Simulation summary

| Formula | Symmetry | Case | Functional | Remark | Result | measured |
|---|---|---|---|---|---|---|
| MgZnGe2As4 | I-4 | - | DFT-r2SCAN | - | lowest optical-branch frequency at the BZ center (negative for an imaginary mode) 72.82 cm⁻¹ | - |
| MnCr2S4 | P-1 | - | DFT-PBEsol | - | unit-cell edge length a 3.349 angstrom; cell length b 5.871 angstrom; lattice parameter c 6.456 angstrom; crystallographic density Dx 4.345 g cm⁻³; average nearest-neighbor distance 2.350 angstrom | - |
| Fe2Pt | Cmmm | lattice fixed to that of Fe2Co | vdW-DF2 | - | total magnetic moment per atom 1.74 μ_B/atom | - |
| Be3CdZn3S7 | R3m | - | DFT-PBEsol | - | total (electronic + ionic) dielectric constant 8.7 | - |
| Mg2Sc2Au4B | I4/mmm | - | DFT-PBEsol | - | E_f -0.37 eV atom⁻¹ | - |
| VTaNb | P3m1 | - | DFT-r2SCAN | - | E_f 0.07 eV atom⁻¹ | - |
| ScRuPtSn | I-4m2 | - | DFT-PBEsol | - | product of resistivity and electron mean free path, averaged over directions 15.74 10⁻¹⁶ Ω m²; ρ0λ within the basal plane 64.21 10⁻¹⁶ Ω m²; ρλ figure of merit for c-axis transport 6.273 10⁻¹⁶ Ω m²; Hill-averaged Poisson ratio 0.298; polycrystalline longitudinal sound velocity 5.028 km s⁻¹; isotropic aggregate VS 2.697 km s⁻¹ | - |
| hexagonal diamond Si | P63/mmc | +3% biaxial strain parallel to (10-10) | DFT-HSE06 | - | calculated electronic band gap 0.67 eV | unstrained Si (4-layer polytype, P63/mmc): band gap 1.2 eV (optical transmission) |
| KAg2VO4 | I-42m | at a pressure of 2.5 GPa | DD-r2SCANH | - | calculated smallest direct gap 3.096 eV | - |
| WVGe | P4/nmm | - | MACE-MPA-0 (machine-learned potential) | - | atomic volume 14.2 Å3/atom | - |
| Cd2Mg3ZnO6 | P1 | - | DFT-HSE06 | doubtful | directionally averaged hole effective mass (harmonic mean) 1.126 m₀ | - |
| CuCrO2 | Cmcm | +1.5% uniaxial deformation along [100] | DFT-PBEsol | - | unit-cell edge length a 3.002 angstrom; cell length b 4.911 angstrom; lattice parameter c 11.45 angstrom; crystallographic density Dx 5.805 g cm⁻³; average nearest-neighbor distance 1.867 angstrom; shortest bond length from Cu to its first coordination sphere 1.833 angstrom | - |
| ordered SnS0.2Te0.8 | C2/m | lattice fixed to that of Pb5STe4 | DFT-r2SCAN | - | calculated smallest direct gap 0.208 eV | - |
| Cd4SSe2Te | P-4m2 | at 4 GPa | DFT-HSE06 | - | lowest optical-branch frequency at the BZ center (negative for an imaginary mode) 25.96 cm⁻¹ | - |
| BaSrFe2O6 | Fm-3m | - | DFT-PBEsol | - | mixing energy relative to BaFeO3 and SrFeO3 in the Pm-3m structure 8.663 meV/atom; Hill-averaged Poisson ratio 0.243; polycrystalline longitudinal sound velocity 6.867 km s⁻¹; isotropic aggregate VS 4.002 km s⁻¹; Debye temperature (elastic) 588.8 K | - |
| Hf3ZrC | Pm-3m | - | DFT-PBEsol | - | B0 147 GPa | - |
| TiCu2Zn | Fm-3m | - | rev-vdW-DF2 | - | calculated electronic band gap 0.00 eV | - |
| La3ScO6 | R-3 | - | MACE-MPA-0 (machine-learned potential) | - | E_f -3.63 eV atom⁻¹ | - |
| Be5MgS4Te2 | P3m1 | - | DFT-PBEsol | - | B0 72 GPa | - |
| MgCdZn2S4 | P-42m | +1% biaxial strain parallel to (001) | DFT-r2SCAN | - | strain energy per atom 0.940 meV/atom; average in-plane stress (tensile positive) 0.686 GPa | - |
| CaLa2Mg | P4mm | - | DFT-HSE06 | - | average DOS within approximately ±0.2 eV of the Fermi level 1.024 states/eV per atom; mean Fermi velocity ⟨vF⟩ 2.848 10⁵ m/s | - |
| Sc2C | I41/amd | - | r2SCAN-L | doubtful: it includes the strain energy of another functional's geometry | E_f -0.56 eV atom⁻¹ | - |
| Ca2Ni3 | P-3m1 | lattice fixed to that of Sr2Ni3 | PET-OMat-S (machine-learned potential) | without LO-TO splitting | maximum zone-center phonon frequency (no LO-TO splitting) 253 cm⁻¹ | - |
| InGa3As2Sb2 | R3m | -3% biaxial strain parallel to (11-20) | DFT-PBEsol | without LO-TO splitting | maximum zone-center phonon frequency (no LO-TO splitting) 264 cm⁻¹ | - |